Calculated properties

According to PBEsol, PtCdPb(110) in F-43m, cubic (11.5-Å-thick slab) has a surface energy per unit area of 0.8 J m⁻².
According to r2SCAN, a (001)-oriented slab of ZrNi (ca. 8 Å thick) has an electronic DOS in a window of about ±0.2 eV centered on the Fermi energy of 0.853 states/eV per atom.
At the HSE06@PBE level, BaSiN2(001) in Cmce, orthorhombic (3.8-Å-thick slab) shows a calculated lowest direct bandgap of 2.313 eV. Experiment gives bulk BaSiN2 (Cmce) an optical gap of 4.1 eV (roughly, at an unstated temperature).
At the PBE+D3(BJ) level, N_C (site 5 of 8) in 24R-silicon carbide in R3m, rhombohedral (4.17% N-doped) (remark: doubtful) shows a total spin moment m_s of the cell of 0.248 μB and a largest on-site spin moment of 0.010 μB.
At the rev-vdW-DF2 level, a nanosheet of ordered Sn0.5Ge0.5Se in P2_1/m, monoclinic (layer count 4) shows a calculated band gap E_g of 0.7 eV.
According to r2SCAN, neutral V_Ti (next to 6 C) in Ti4C3N in R-3m, rhombohedral (32-atom cell, chemical potentials of the pure elements) (remark: doubtful: it includes the strain energy of another functional's geometry) has an energy of formation of 8.7 eV.
According to LAK, a sheet of Ga2TeSe (remark: doubtful) has an ionization potential of 5.7 eV.
At the LDA level, Ti_Bi in tetragonal bismuth oxide iodide in P4/nmm, tetragonal (substituted fraction x = 1/8) (remark: doubtful: the moment doesn't fit the electron count, so bands are partly filled on this k-mesh) shows a total spin moment m_s of the cell of 0.778 μB and a largest on-site spin moment of 0.708 μB.
At the PBEsol level, Ga2AlAs3 in Imm2, orthorhombic shows a cell volume per atom of 23 A^3/atom.
At the PBE level, hexagonal PrH3O3 shows a calculated band gap E_g of 0.3 eV.
At the PBE level, the (11-20) surface of ScAlN2 in R-3m (4.6 Å film) shows an average nearest-neighbor distance ⟨d_NN⟩ of 2.070 Å, a geometric slab thickness excluding atomic radii of 3.132 Å and a shortest interatomic contact of 1.973 Å.
At the PW91 level, the (010) surface of WGeSi in Cmcm (8.1 Å film) shows an electronic DOS in a window of about ±0.2 eV centered on the Fermi energy of 0.586 states/eV per atom.
According to PBE, neutral V_W in NbW2 in I4/mmm, tetragonal (27-atom cell, W-rich growth conditions) (remark: doubtful) has an energy of formation of 3.8 eV.
At the r2SCAN level, hcp technetium(10-10) (11.8-Å-thick slab) (remark: doubtful: it includes the strain energy of another functional's geometry) shows a surface energy per unit area of 2.6 J m⁻².
At the PBE level, Al_Si (site 4 of 9) in ordered Ge0.4375Si0.5625 in P3m1, trigonal (substituted fraction x = 1/27) shows a unit-cell edge length a of 3.941 Å, a c of 26.15 Å, an average distance from the impurity site to the 4 nearest atoms of 2.464 Å and a volume change per atom of 0.496 %.
At the LDA (VWN) level, 1T-ferrous chloride in P-3m1, trigonal shows an electronic DOS in a window of about ±0.2 eV centered on the Fermi energy of 0.833 states/eV per atom, an average Fermi velocity of 1.370 10⁵ m/s, a spin polarization around the Fermi energy of -100 % and a largest on-site spin moment of 3.492 μB. As measured, FeCl2 (hexagonal, R-3m) has an ordered moment of 4.4 μB (for Fe, neutron diffraction).
According to PET-MAD-S 1.6 (machine-learned potential), NbMoS4 in Cm, monoclinic (remark: doubtful: it includes the strain energy of another functional's geometry) has a formation energy from the elements of -1.1 eV/atom.
At the PBE level, a (010) film of HfWO4 (about 10 Å thick ({110} on the underlying tetragonal axes), with Se for the outermost O) shows an average nearest-neighbor distance ⟨d_NN⟩ of 2.074 Å, a height difference Δz between the highest and lowest atoms of 11.17 Å and a distance from a substituted site to the nearest host atom in the film of 2.439 Å.
According to HSEsol, ordered AlP0.2As0.8 in R3m, rhombohedral has a calculated lowest direct bandgap of 2.660 eV.
According to PBE+D3(BJ), a sheet of Sn3GeSe8 in P-3m1 (2 layers) has a conduction band minimum below the vacuum level of 5.5 eV.
At the PET-OMat-S (machine-learned potential) level, ordered Zn2.5Cd0.5WN4 in P1, triclinic shows a formation energy from the elements of -0.2 eV/atom.
According to rev-vdW-DF2, a nanosheet of HfSn2S5Se in Cm, monoclinic (1L nanosheet) has a calculated lowest direct bandgap of 0.991 eV.
At the HSE06 level, Hg2ZnTe3(010) in Imm2, orthorhombic (20.6-Å-thick slab) shows a conduction band minimum below the vacuum level of 4.3 eV.
According to HSE06@PBE, a nanosheet of ordered Mg0.25Cd0.25Hg0.5Br2 has a calculated band gap E_g of 3.2 eV.
According to PBE+D3(BJ), Bi2S2BrCl in Pmn21 has an effective mass of electrons of 0.42 m_e.
At the GLLB-SC level, ordered Mg0.5Cd0.5S0.5Se0.5(11-20) in P3m1, trigonal (4.2-Å-thick slab) shows a calculated band gap E_g of 5.1 eV.
At the RPBE level, the (010) surface of WMo in Cmmm (8.9 Å film) shows an electronic DOS in a window of about ±0.2 eV centered on the Fermi energy of 0.812 states/eV per atom.
At the PBEsol level, CuBiOTe in P4/nmm, tetragonal shows a cell volume per atom of 19 A^3/atom.
According to PET-MAD-S 1.6+D3(BJ) (machine-learned potential), ordered In0.5Ga0.5Sb(11-20) in P3m1, trigonal (6.8-Å-thick slab) has a surface energy per unit area of 0.6 J m⁻².
At the AM05 level, gamma-yttrium pyrosilicate(010) (5.4-Å-thick slab) shows a conduction band minimum below the vacuum level of 2.0 eV.
At the PBE level, the (001) surface of CdSnO3 in Pnma (11.0 Å film) shows a conduction band minimum below the vacuum level of 5.9 eV.
According to PBEsol, monoclinic gallium(III) sulfide has a calculated band gap E_g of 1.6 eV. Measurements on it find an optical gap of 3.44 eV (α, monoclinic).